O4TaW (I-4m2), 12 GPa
functional: PET-OMAD-S (machine-learned potential)
volume per atom: 11 Å³/atom

Hf3O8Zr (Amm2), -1.6% axial strain in the [010] direction
functional: PBE
electron band mass: 0.91 m_0

wurtzite indium phosphide
functional: HSE06
calculated Eg^dir: 1.276 eV
lab value: InP (P63mc): band gap = 1.42 eV (nanostructure, 300 K, photoluminescence)

Bi2GeSeTe3 (Imm2)
functional: SevenNet-0 (machine-learned potential)
volume per atom: 34 Å³/atom

yttrium niobate (P21/c), -2.4% axial strain in the [001] direction
functional: PET-OMAD-S (machine-learned potential)
volume per atom: 13 Å³/atom
lab value: unstrained YNbO4 (C2/c): volume = 12.22 Å³/atom (diffraction)

CaCdMg2S4 (Cm)
functional: PET-MAD-S 1.6 (machine-learned potential)
volume per atom: 25 Å³/atom

GeSe12Si2Sn3 (P2), 2.5 GPa
functional: PBE
remark: without LO-TO splitting
top zone-centre optical mode: 421 cm-1

AlGaInN3 (Cm)
functional: PBEsol
K0: 173 GPa